Calculations on Ag3BrI2 [P-6m2, No. 187] with PBEsol yield a hole effective mass (harmonic mean over directions) of 0.687 m0. With r2SCAN, we obtain for Cd2MnSeTe2 [Imm2, No. 44] (-3% (001) biaxial strain) a maximum local spin moment of 4.286 μ_B. Calculations on ordered Mg0.25Zn0.75O [P-43m, No. 215] (-3% uniaxial deformation along [001]) with PET-MAD-S 1.6+D3(BJ) (machine-learned potential) yield an atomic volume of 11.6 A^3/atom. Calculations on platinum telluride (Pt5Te4) [P21/c, No. 14] with PET-OMAD-S (machine-learned potential) yield a lowest zone-centre optic mode frequency (negative when imaginary) of 45.05 1/cm. In the lab, Ca3OSn (Pm-3m) shows a volume of 22.59 Å³/atom (diffraction). Calculations on inverse perovskite Ca3OSn with r2SCAN+rVV10 yield an atomic volume of 22.3 A^3/atom. With LDA, we obtain for the Mo-Co-Al compound MoCo2Al [P4/mmm, No. 123] (remark: doubtful: it includes the strain energy of another functional's geometry) a formation energy per atom of -0.34 eV/atom. With r2SCAN, we obtain for tantalum tungsten zirconium silicide (Ta2WZrSi4) [Pmm2, No. 25] a calculated Eg of 0.00 eV. With r2SCAN, we obtain for Cs2Pb2BrCl5 [I4/mmm] an atomic volume of 37.3 A^3/atom. With MACE-MPA-0 (machine-learned potential), we obtain for the Sc-Al-Bi compound Sc2AlBi3 [P-6m2, No. 187] a formation energy per atom of -0.30 eV/atom. Calculations on Ge3Si2Sn [I-4m2, No. 119] (+3% (001) biaxial strain, out-of-plane dimension fixed) with PET-OMAD-S (machine-learned potential) yield a strain energy per atom of 18.11 meV atom⁻¹ and an average in-plane normal stress (+ tensile, − compressive) of 3.880 GPa. Calculations on sodium hafnium chloride (Na2Hf3Cl8) [R-3m, No. 166] with SevenNet-0 (machine-learned potential) yield an elastic constant C44 of 11.58 GPa, a VRH Poisson's ratio of 0.319, a polycrystalline longitudinal sound velocity of 3.591 km s⁻¹, a transverse sound velocity vt of the polycrystalline aggregate of 1.854 km s⁻¹ and a θD from the mean sound velocity of 216.6 K. With rigid-ion Morse (force field), we obtain for O6Si2Ti [C222, No. 21] (-1% (001) biaxial strain) an atomic volume of 15.4 A^3/atom. Experimentally, CuITe2 (P21/c) has a = 8.665, b = 4.914, c = 16.496 Å (single crystal, 293 K, single-crystal X-ray diffraction, on the paper's own axes). With PBE+D3(BJ), we obtain for CuITe2 [P21/c, No. 14] a lattice parameter a of 8.744 Å, a unit cell dimension b of 4.688 Å, a c-axis lattice parameter of 12.81 Å, a density of 6.276 g/cc, a mean nearest-neighbour distance of 2.571 Å and a lattice angle β of the conventional cell of 116.1 deg. Calculations on SnSi2O6 [C2] (+1.5% uniaxial strain along [100]) with PBEsol (remark: without LO-TO splitting) yield a highest-frequency Γ mode without LO–TO splitting of 1051 1/cm. Calculations on AsBiCaPb2 [P3m1, No. 156] with PET-OMAD-S (machine-learned potential) (remark: without LO-TO splitting) yield a highest-frequency Γ mode without LO–TO splitting of 121 1/cm. Calculations on Ba2SrTi3O9 [Cmmm] (-2.25% uniaxial strain along [001]) with PBE yield an atomic volume of 12.6 A^3/atom. Calculations on AsBiSTe2 [R3m, No. 160] with LDA (remark: without LO-TO splitting) yield a highest-frequency Γ mode without LO–TO splitting of 212 1/cm. Calculations on lanthanum bismuth aluminum oxide (LaBi5Al2O12) [Cm, No. 8] with PBEsol yield a formation energy per atom of -2.00 eV/atom. With HSE06, we obtain for a freestanding sheet of ordered CrICl0.5Br1.5 (in-plane εxx = εyy = +1%) a maximum local spin moment of 3.109 μ_B. With PET-OMat-S (machine-learned potential), we obtain for niobium tungsten chromium nitride (Nb2WCrN4) [Amm2, No. 38] (+1% (001) biaxial strain) a strain energy per atom of 4.159 meV atom⁻¹ and an average in-plane normal stress (+ tensile, − compressive) of 6.344 GPa. In the lab, Mg2Sn (Fm-3m) at ambient pressure shows a volume of 25.73 Å³/atom (diffraction). Calculations on antifluorite magnesium stannide (under 4.5 GPa) with LDA yield an atomic volume of 23.1 A^3/atom. Calculations on ordered W0.5Mo0.5O3 [Cmm2, No. 35] (optimized from Cmm2 structure 1) with PBEsol (remark: doubtful) yield an average ε∞ of 6.116 and a directionally averaged long-wavelength refractive index of 2.473. With PBE, we obtain for lithium calcium antimonide (LiCaSb) [P4/nmm, No. 129] (remark: doubtful: it includes the strain energy of another functional's geometry) a formation energy per atom of -0.93 eV/atom. With r2SCAN, we obtain for calcium chromium oxide (Ca2Cr2O5) [Pbam, No. 55] (+2% (001) biaxial strain) (remark: not the ground state) a net spin moment of 0.67 μB per atom. Calculations on ordered Cd0.4Zn0.6S0.6Se0.4 [R3m, No. 160] (+3% uniaxial deformation along [0001]) with LDA yield a calculated Eg^dir of 1.142 eV. Experiment gives W2B (I4/mcm) a volume of 12.26 Å³/atom (diffraction). With r2SCAN, we obtain for ditungsten boride (W2B) [I4/mcm, No. 140] an atomic volume of 12.3 A^3/atom. With rev-vdW-DF2, we obtain for titanium molybdenum telluride (TiMoTe4) [C2/m, No. 12] (+2% uniaxial deformation along [010]) an electronic DOS in a window of about ±0.4 eV centered on the Fermi energy of 0.731 states/eV per atom, a strain energy per atom of 2.813 meV atom⁻¹ and a uniaxial normal stress (compression negative) of 1.672 GPa. Calculations on niobium tungsten oxide (NbWO4) [Cm, No. 8] with r2SCAN (remark: doubtful: it includes the strain energy of another functional's geometry) yield a formation energy per atom of -2.25 eV/atom. With PBEsol, we obtain for tungsten ruthenium silicide (WRuSi) [F-43m, No. 216] an atomic volume of 16.0 A^3/atom. With MACE-MPA-0 (machine-learned potential), we obtain for cesium copper fluoride (Cs3CuF5) [P4/mbm, No. 127] a compression modulus of 20 GPa. With PBE, we obtain for ordered In0.6Ga0.4P [I-4m2, No. 119] (+1.2% uniaxial deformation along [100]) a c-axis lattice parameter of 28.84 Å, a density of 4.372 g/cc, a mean nearest-neighbour distance of 2.492 Å, a minimum first-shell coordination distance d_min of P of 2.424 Å, a maximum first-shell bond length around phosphorus of 2.568 Å and an average strain perpendicular to the loading direction of -0.295 %. With PBEsol, we obtain for dicobalt carbide (Co2C) [Pnnm, No. 58] an electronic DOS in a window of about ±0.2 eV centered on the Fermi energy of 0.937 states/eV per atom.